With DFT (PBE), we obtain for BaNa4S2Br2 (P4/mmm, No. 123) a cell volume per atom of 32 Å3/atom.
With DFT (PBEsol), we obtain for pyrite-type ruthenium diselenide a lowest q = 0 optical phonon frequency ν_opt (minus sign if imaginary) of 135.3 cm⁻¹.
Calculations on ZnS (zinc(II) sulfide) (P3m1, No. 156) with DFT (r2SCAN) yield a reciprocal of the direction-averaged inverse hole effective mass of 0.419 m₀. Measurements on ZnS (phase not stated) find a hole mass of 0.59 m_e.
Calculations on trigonal tellurium with DFT (LDA) (remark: without LO-TO splitting) yield a highest phonon wavenumber at q = 0 (without LO–TO splitting) of 124 cm⁻¹. In the lab, Te (P3121) shows a highest zone-centre phonon of 142 cm⁻¹ (Raman).